We ran SevenNet-l3i5 (machine-learned potential) on WSiC2 in P3m1 (remark: without LO-TO splitting) and found that its highest Γ-point phonon frequency is 918 cm^-1.
We ran vdW-DF-cx on tetragonal PbTiO3 in P4mm (-1.2% biaxial strain in the (110) plane) and found that its orientationally averaged effective hole mass (harmonic average) is 0.558 m₀.
When SnAu2Cd in F-43m is calculated with DFT-LDA, the density of states within about 0.2 eV of the Fermi energy is 0.357 states/eV per atom and the average Fermi velocity is 11.56 10⁵ m/s.
When Al2GaInN4 in P3m1 is calculated with MACE-MPA-0 (machine-learned potential), the formation energy from the elements is -0.79 eV/atom.
In the lab, S (Fddd) shows a Young's modulus of 19.5 GPa. In the lab, S (orthorhombic, Fddd) shows a shear modulus of 5.3 GPa (single crystal, 298 K, isotropic average). When sulfur in P3121 is calculated with PET-OMAD-S+D3(BJ) (machine-learned potential) (remark: doubtful: it relaxed to a cell whose proportions differ from the given one's by over 8%), the shear modulus (VRH average) is 12.42 GPa, the aggregate Young's modulus Y (VRH) is 32.45 GPa, the second-order elastic constant C11 is 30.75 GPa, the second-order elastic constant C12 is 15.69 GPa, the second-order elastic constant C13 is 21.26 GPa and the second-order elastic constant C33 is 117.4 GPa.
We ran DFT-LDA on MoTaS2Se2 in P3m1 (under biaxial strain of -1.5% in the (0001) plane) and found that its density of states within about 0.2 eV of the Fermi energy is 0.437 states/eV per atom.
When Si2CGe in P-6m2 is calculated with GFN1-xTB (tight binding), the V/N is 24.9 Å³/atom.
We ran DFT (PBEsol) on CdAuP3 in C2/m (-3% biaxial strain in the (010) plane) and found that its cell parameter a is 6.084 Å, its cell length b is 15.10 Å, its c is 4.702 Å, its crystallographic density D_x is 7.010 g/cc, its mean NN distance is 2.302 Å and its shortest P–neighbor distance in the first coordination shell is 2.188 Å.
When KMn11O17 in R3m is calculated with PBE+U, the formation energy from the elements is -1.95 eV/atom.
When SnGe2O6 in C222 (2.5 GPa) is calculated with HSE06@PBE, the calculated band gap E_g is 4.57 eV.
Measurements on FeS (P-62c) find a volume of 15.09 Å³/atom (diffraction). We ran DFT (PBE) on iron(II) sulfide in P63mc (remark: doubtful) and found that its V/N is 15.1 Å³/atom.
We ran PET-OMat-S (machine-learned potential) on ordered Ga0.2Al0.8As in R3m (+1% biaxial strain in (11-20), no Poisson relaxation) and found that its energy relative to the unstrained structure is 2.365 meV per atom and its average in-plane normal stress (+ tensile, − compressive) is 1.557 GPa.
Experimentally, unstrained GeO2 (tetragonal, P42/mnm) has a = 4.396, c = 2.863 Å and a density of 6.239 g/cm³ (298 K). When rutile germanium dioxide in P42/mnm (under biaxial strain of -3% in the (001) plane) is calculated with DFT (PBE), the cell parameter a is 4.352 Å, the c is 2.968 Å, the crystallographic density D_x is 6.183 g/cc, the mean NN distance is 1.878 Å, the shortest O–neighbor distance in the first coordination shell is 1.878 Å and the maximum first-shell bond length around oxygen is 1.908 Å.
We ran HSE06@PBE on Rb4ZrSe4 in P-43m (-2% biaxial strain in the (110) plane) and found that its calculated band gap E_g is 3.69 eV.
When LiBGeO4 in I-4 (+2.4% biaxial strain in the (001) plane, other dimensions held) is calculated with DFT (PBEsol), the mean NN distance is 1.605 Å, the shortest O–neighbor distance in the first coordination shell is 1.482 Å and the maximum first-shell bond length around oxygen is 1.482 Å.
We ran LDA+SOC on WMoTe4 in P-6m2 (+1.5% biaxial strain in the (0001) plane, other dimensions held) and found that its orientationally averaged effective hole mass (harmonic average) is 0.370 m₀.
When Ba2Fe4S3Se3 in Amm2 is calculated with SevenNet-l3i5 (machine-learned potential), the formation energy from the elements is -0.92 eV/atom.
When BiCd3PAs2 in P-6m2 is calculated with PET-MAD-S 1.6 (machine-learned potential), the formation energy from the elements is 0.06 eV/atom.
When B2NP in P-6m2 is calculated with PBE+D3(BJ), the shear modulus (VRH average) is 44.05 GPa, the aggregate Young's modulus Y (VRH) is 113.6 GPa, the second-order elastic constant C11 is 444.6 GPa, the second-order elastic constant C12 is 232.7 GPa, the second-order elastic constant C13 is -2.52 GPa and the second-order elastic constant C33 is 30.07 GPa.
We ran DFT-LDA on L12 Ni3Pt in Pm-3m and found that its formation energy from the elements is -0.04 eV/atom.
Experiment gives InS (orthorhombic, Pnnm) a smallest direct gap of 2.58 eV (single crystal, 10 K, optical absorption). When InS in R3m is calculated with r²SCAN+D3(BJ), the calculated smallest valence-to-conduction band gap at the same k-point is 1.264 eV.
We ran MS2 on Pd in Fm-3m and found that its density of states within about 0.2 eV of the Fermi energy is 1.919 states/eV per atom and its average Fermi velocity is 3.118 10⁵ m/s.
When TiIn in P4/mmm is calculated with DFT-LDA (remark: doubtful: it includes the strain energy of another functional's geometry), the formation energy from the elements is -0.22 eV/atom.
We ran PET-OMAD-S (machine-learned potential) on TaNb3P4 in C2 (+2.25% uniaxial strain along [100], other dimensions held) and found that its energy relative to the unstrained structure is 9.212 meV per atom and its uniaxial stress (tension positive) is 8.261 GPa.
In the lab, InP (F-43m) shows a = 5.87 Å (300 K) and a density of 4.78 g/cm³ (zincblende). We ran r2SCAN meta-GGA on zinc-blende InP in F-43m and found that its cell parameter a is 5.905 Å, its crystallographic density D_x is 4.703 g/cc and its mean NN distance is 2.557 Å.
We ran PW91 on CdSn2MgS4 in Cmmm (8 GPa) and found that its density of states within about 0.2 eV of the Fermi energy is 0.160 states/eV per atom.
In experiments on Ti (P63/mmc), the volume is 17.66 Å³/atom (diffraction). When α-Ti in P63/mmc is calculated with RPBE, the V/N is 18.0 Å³/atom.
We ran r2SCAN meta-GGA on VTiO4 in I-4m2 (under biaxial strain of +2% in the (110) plane) and found that its magnetic moment is 0.17 Bohr magnetons per atom.
Experimentally, InCo2Fe (Fm-3m) has a volume of 11.67 Å³/atom (diffraction). When Heusler InCo2Fe is calculated with DFT (PBEsol), the V/N is 12.7 Å³/atom.
When AlIn2As3 in I-4m2 is calculated with PBE+D3(BJ), the V/N is 26.7 Å³/atom.
When GaAlO3 in R3c is calculated with PET-OMAD-S (machine-learned potential), the shear modulus (VRH average) is 120.8 GPa, the aggregate Young's modulus Y (VRH) is 307.3 GPa, the second-order elastic constant C11 is 414.6 GPa, the second-order elastic constant C12 is 162.0 GPa, the second-order elastic constant C13 is 120.9 GPa and the second-order elastic constant C33 is 384.8 GPa.
We ran r2SCAN meta-GGA on W4N3 in I4/mmm (8 GPa) and found that its volumetric strain is -2.144 %.